wolframite TaInO$_{4}$ (P2/c), +0.5% biaxial strain in the (001) plane by r2SCAN (remark: without LO-TO splitting) => highest Γ-point phonon frequency 814 1/cm; vs observed: unstrained TaInO4 (P2/c): highest zone-centre phonon 829 cm⁻¹ (powder, Raman scattering)
RhAsS (P213) by PBEsol (remark: without LO-TO splitting) => highest Γ-point phonon frequency 380 1/cm